{"formula": "trinickel aluminide (Ni₃Al)", "sg": "Fm3̄m, #225", "case": "at 6 GPa", "xc": "GGA-PBEsol", "mean atomic volume [Å³/atom]": 10.6}
{"formula": "ceria (CeO₂)", "sg": "Fm3̄m, #225", "case": "ε_[111] = +1.5%, uniaxial", "xc": "HSE06", "computed min. direct gap [eV]": 3.571, "experiment": "unstrained CeO2 (cubic fluorite, Fm-3m): smallest direct gap 3.27 eV (powder, UV-vis absorption)"}
{"formula": "hafnium nitride (HfN)", "sg": "P6₃/mmc, #194", "xc": "GGA-PBE", "mean density of states in a window of roughly ±0.2 eV centred on EF [states/eV per atom]": 0.355, "mean Fermi speed [10⁵ m/s]": 4.954}
{"formula": "Ruddlesden–Popper potassium tetrafluoronickelate(II)", "case": "strained +3% in shear between [100] and [001]", "xc": "PBE+U", "net magnetization [μ_B/atom]": 0.00}
{"formula": "SnSSe", "case": "atomically thin sheet", "xc": "HSE06", "computed min. direct gap [eV]": 2.138}
{"formula": "tantalum pentoxide (Ta₂O₅)", "sg": "Pbam, #55", "xc": "GGA-PBE", "ε(0)": 13.1, "experiment": "Ta2O5 (phase not stated): static permittivity 26"}
{"formula": "WMo₂VS₈", "sg": "Pmm2, #25", "case": "+1.5% biaxial strain parallel to (001)", "xc": "GFN1-xTB (tight binding)", "mean atomic volume [Å³/atom]": 17.2}
{"formula": "InGaSeTe", "sg": "P-6m2", "case": "+3.6% uniaxial strain along [11-20]", "xc": "PBE+D3", "E(ε) − E(0) [meV/atom]": 7.113, "longitudinal stress in uniaxial tension (+) or compression (−) [GPa]": 1.688}
{"formula": "Nb₄AsP₃", "sg": "C2, #5", "case": "+0.8% biaxial strain parallel to (001)", "xc": "GGA-PBEsol", "a [Å]": 4.775, "b lattice parameter [Å]": 11.45, "unit-cell edge length c [Å]": 4.722, "calculated density [g cm⁻³]": 6.940, "nearest-neighbor distance averaged over all atoms [Å]": 2.530, "minimum first-shell distance around As [Å]": 2.559}
{"formula": "Mn₄NiZn₅", "sg": "Cmmm, #65", "case": "+2% biaxial strain parallel to (001)", "xc": "GGA-PBEsol", "net magnetization [μ_B/atom]": 1.12}
{"formula": "Cs2AgSbI6", "sg": "P4/mmm", "xc": "GGA-PBE", "mean atomic volume [Å³/atom]": 45.6}
{"formula": "titanium dioxide (TiO₂)", "sg": "P6₄22, #181", "xc": "GFN1-xTB (tight binding)", "hole effective mass (harmonic mean over directions) [m_0]": 2.618, "experiment": "TiO2 (anatase, I41/amd): hole mass 0.8 m_e"}
{"formula": "TiTa₂NbC₄", "sg": "Cmmm, #65", "xc": "LDA", "mean density of states in a window of roughly ±0.2 eV centred on EF [states/eV per atom]": 0.325}
{"formula": "tetragonal lanthanum dicarbide", "case": "ε_[001] = +0.8%, uniaxial", "xc": "WC", "remark": "without LO-TO splitting", "maximum zone-center phonon frequency (no LO-TO splitting) [1/cm]": 1627}
{"formula": "Ta₂NbPO₁₀", "sg": "Pmm2, #25", "xc": "GGA-PBEsol", "lowest zone-center optical phonon frequency (negative if imaginary) [1/cm]": -531.3}
{"formula": "Au₂PbSnO₄", "sg": "P3̄m1, #164", "xc": "WC", "mean atomic volume [Å³/atom]": 17.0}
{"formula": "rocksalt lanthanum nitride", "xc": "MACE-MPA-0 (machine-learned potential)", "mean atomic volume [Å³/atom]": 18.6, "experiment": "volume 18.30 Å³/atom (diffraction)"}
{"formula": "VWN₂", "sg": "P6₃/mmc, #194", "xc": "GGA-PBE", "mean atomic volume [Å³/atom]": 9.4}
{"formula": "NaLiAl2Se4", "sg": "P4/mmm", "xc": "GGA-PBE", "C33 [GPa]": 140.7, "C44 [GPa]": 27.19}
{"formula": "BaCa₃", "sg": "Fm3̄m, #225", "xc": "GGA-PBE", "polycrystalline longitudinal elastic wave velocity vl [km/s]": 3.437, "transverse elastic wave velocity in the polycrystal [km/s]": 1.911, "elastic-constant Debye temperature TD [K]": 178.8}
{"formula": "GaAlPSb", "sg": "R3m", "case": "+2% biaxial strain in the (0001) plane", "xc": "B3LYP", "computed min. direct gap [eV]": 1.253}
{"formula": "FeRhO₄", "case": "atomically thin sheet, using the FeCoO₄ cell parameters", "xc": "GGA-PBE", "computed Eg [eV]": 0.00}
{"formula": "PbO", "sg": "Pmn21", "case": "+1.6% biaxial strain in the (010) plane", "xc": "LDA", "remark": "doubtful; without LO-TO splitting", "maximum zone-center phonon frequency (no LO-TO splitting) [1/cm]": 411}
{"formula": "TiVO₄", "sg": "I4̄m2, #119", "case": "+3.6% biaxial strain parallel to (001)", "xc": "r²SCAN", "net magnetization [μ_B/atom]": 0.17}
{"formula": "tin (Sn)", "sg": "P4/nmm, #129", "case": "ε_[001] = +1%, uniaxial", "xc": "LDA", "remark": "doubtful: it relaxed to a cell whose proportions differ from the given one's by over 8%", "mean atomic volume [Å³/atom]": 27.4, "experiment": "unstrained Sn (I41/amd): volume 27.06 Å³/atom (298 K, diffraction)"}
{"formula": "La3YO6", "sg": "P3m1", "case": "-0.5% biaxial strain in the (0001) plane", "xc": "GGA-PBE", "a [Å]": 3.862, "unit-cell edge length c [Å]": 12.31, "calculated density [g cm⁻³]": 6.284, "nearest-neighbor distance averaged over all atoms [Å]": 2.381, "minimum first-shell distance around La [Å]": 2.320, "longest center-to-vertex distance in the La coordination polyhedron [Å]": 2.676}
{"formula": "ZnCd₂S₂Se", "sg": "P3m1, #156", "xc": "MACE-MPA-0 (machine-learned potential)", "bulk elastic modulus [GPa]": 52}
{"formula": "LuSH", "sg": "P4/nmm, #129", "case": "using the LaSH cell parameters", "xc": "GGA-PBE", "nearest-neighbor distance averaged over all atoms [Å]": 2.616, "average nearest-neighbor distance at the 4-coordinate Lu site [Å]": 2.528}
{"formula": "rock-salt AgCl", "sg": "Fm-3m", "case": "-0.75% uniaxial strain along [110]", "xc": "GFN1-xTB (tight binding)", "remark": "doubtful", "hole effective mass (harmonic mean over directions) [m_0]": 0.937}
{"formula": "tetragonal tungsten disilicide", "case": "ε_[110] = +1.2%, uniaxial", "xc": "AM05", "computed Eg [eV]": 0.00, "experiment": "WSi2 (hexagonal, P6222): band gap 0.4 eV (film, resistivity vs temperature)"}
{"formula": "LiReSbBi", "sg": "I4/mmm", "xc": "GGA-PBE", "remark": "doubtful", "maximum local spin moment [μ_B]": 0.215}
{"formula": "Ta₄AlSiC₂", "sg": "Pm, #6", "case": "at 20 GPa", "xc": "GGA-PBEsol", "mean atomic volume [Å³/atom]": 12.7}